Calculated properties

Cu3S4Sb [P-43m, no. 215], germanium atom occupying an antimony lattice site, 1 in 4 | PBEsol | density of states within about 0.4 eV of the Fermi level 0.388 states/eV per atom
RuC4O4 [Ibam] | r2SCAN+rVV10 | lattice constant a 6.769 Å | lattice constant b 13.97 Å | lattice constant c 5.726 Å [experimental value: a = 7.06 Å (295 K, powder X-ray diffraction, on the paper's own axes)]
hafnium titanium molybdenum nitride Hf2TiMoN2 [Amm2, no. 38], (010) face, 7.5 Å film | r2SCAN+D3(BJ)-ATM+SOC | density of states within about 0.2 eV of the Fermi level 0.656 states/eV per atom
In2Se5 [I4/m], neutral Se vacancy (3-fold site), 28-atom cell, In-rich | MACE-MPA-0+D3(BJ) (machine-learned potential) | formation energy 0.63 eV
ordered Mg0.375Cd0.375Zn0.25Se [P-4, no. 81], indium atom occupying a cadmium lattice site (site 2 of 2), 1 in 6 | r²SCAN | lattice constant a 5.975 Å | lattice constant c 11.91 Å | mean distance from the doped site to its 4 nearest neighbours 2.727 Å | change in volume per atom 1.214 %
scandium indium aluminum nitride Sc4In2AlN7 [C2/m, no. 12], neutral missing nitrogen atom (next to 2 Al, 2 In and 2 Sc), 42-atom cell, from the pure elements | LDA (remark: doubtful: it includes the strain energy of another functional's geometry) | formation energy 3.15 eV
zirconium tantalum carbide ZrTa2C [Cmmm, no. 65], (100) face, 4.8 Å film | r2SCAN+rVV10 | density of states within about 0.2 eV of the Fermi level 0.874 states/eV per atom
ordered CdS0.5Se0.5 [R3m, no. 160], neutral antisite selenium on the sulfur sublattice (site 1 of 4), 48-atom cell, from the pure elements | LDA (remark: doubtful: it includes the strain energy of another functional's geometry) | formation energy 0.12 eV
rubidium manganese oxide RbMnO2 [P-1, no. 2], neutral missing oxygen atom (site 4 of 6), 24-atom cell, from the pure elements | PBEsol (remark: not the ground state; doubtful: the run may have ended in a false, metastable or unconverged electronic or spin state) | formation energy 4.16 eV
indium gallium phosphide In5GaP6 [P1, no. 1], silicon atom occupying a phosphorus lattice site (site 2 of 3), 1 in 18 | LDA (remark: doubtful: it includes the strain energy of another functional's geometry) | substitution energy 1.62 eV
Ta3WCo8 [P3m1], neutral Ta vacancy (next to 12 Co, 3 Ta and 1 W), 36-atom cell | rev-vdW-DF2 | density of states within about 0.4 eV of the Fermi level 1.414 states/eV per atom | spin polarisation near the Fermi level -5.80 % | net spin moment of the cell 7.446 μB | largest spin moment on one atom 0.480 μB
Sc6Zr2Ag [P-62m] | PBEsol (remark: without LO-TO splitting) | highest zone-center phonon 216 cm-1
hafnium titanium vanadium nitride Hf4TiVN4 [Cm, no. 8] | PBEsol | density of states within about 0.4 eV of the Fermi level 0.446 states/eV per atom | shear modulus (Hill average) 133.1 GPa | Young's modulus (Hill average) 333.1 GPa | highest zone-centre vibration of the computed cell 659.6 cm⁻¹ | energy of mixing from Hf2TiN2 and Hf2VN2 in the C2/m structure 8.480 meV/atom | Poisson's ratio (Hill average) 0.251
4H-SnS2 [P63mc], B substituting for Sn, 1 in 8 | r²SCAN | net spin moment of the cell 1 μB | largest spin moment on one atom 0.272 μB
chalcopyrite AgGaS2 [I-42d, no. 122], lutetium atom occupying a silver lattice site, 1 in 10 | PBEsol | calculated widest gap near the Fermi level 0.832 eV | calculated gap between filled and empty levels 0.000 eV [experimental value: undoped AgGaS2 (I-42d): band gap = 2.7 eV (300 K, thermal gap)]
ThSi2-type YSi2 [I41/amd] | HSE06 | density of states within about 0.4 eV of the Fermi level 0.320 states/eV per atom
chromium indium selenide CrInSe3 [Cmc2_1, no. 36] | MS-B86bl (remark: doubtful: it includes the strain energy of another functional's geometry) | formation energy -0.52 eV/atom
Pt3Se5Te5V2 [Cm, no. 8] | r2SCAN+rVV10 | magnetic moment 0.15 μB/atom
Co-Ni compound Co4Ni3 [P6_3/m, no. 176], (0001) face, 4.0 Å film | r²SCAN | surface energy 2.20 J/m2
Ba4SrAu5 [P4/mmm] | r²SCAN | lattice constant a 3.962 Å | lattice constant c 19.68 Å
AgCu2I4 [C2] | r²SCAN | volume 32.4 Å³/atom
Y2BiPS2 [P-4m2] | LDA (remark: doubtful: it includes the strain energy of another functional's geometry) | energy of mixing from YBiS and YPS in the P4/nmm structure -32.53 meV/atom
strontium yttrium platinum phosphide SrYPt2P2 [P-3m1, no. 164], arsenic atom occupying a phosphorus lattice site, 1 in 8 | r2SCAN+SOC | density of states within about 0.4 eV of the Fermi level 0.303 states/eV per atom
GaGeSb [R-3m], (11-20) surface, 8.4 Å film | r²SCAN | density of states within about 0.2 eV of the Fermi level 0.208 states/eV per atom
Pt-Co-Cu compound PtCoCu2 [I-4m2, no. 119] | MACE-MPA-0 (machine-learned potential) | bulk modulus 164 GPa
ordered Mg0.5Cd0.5Se0.75Te0.25 [Cm, no. 8], neutral interstitial cadmium, 32-atom cell | LDA | calculated gap between filled and empty levels 0.493 eV
Br2Cl2CuTl2 [I4/mmm, no. 139] | PBEsol+DMFT | largest lasting moment of a d shell in the paramagnet 0.014 μB | largest instantaneous moment of a d shell 0.209 μB | mass enhancement of the quasiparticles 1.000
ClO2SbSr [Cmcm, no. 63], neutral antisite antimony on the strontium sublattice, 30-atom cell, from the pure elements | r²SCAN | formation energy 6.77 eV
ordered Mg0.2Cd0.8O [I4/m, no. 87] | HSE12 | calculated smallest direct gap 3.070 eV
Fe-Al compound Fe5Al6 [Immm, no. 71] | PBEsol+DMFT | largest lasting moment of a d shell in the paramagnet 1.601 μB | largest instantaneous moment of a d shell 2.115 μB | mass enhancement of the quasiparticles 2.561
yttrium manganese silicide YMn4Si2 [Cmmm, no. 65], neutral antisite silicon on the manganese sublattice (6-fold site), 28-atom cell, from the pure elements | PBEsol | formation energy 0.58 eV
aluminum selenide AlSe [P6_3mc, no. 186], sheet, 1 layer | HSE06@PBE | ionization potential 6.26 eV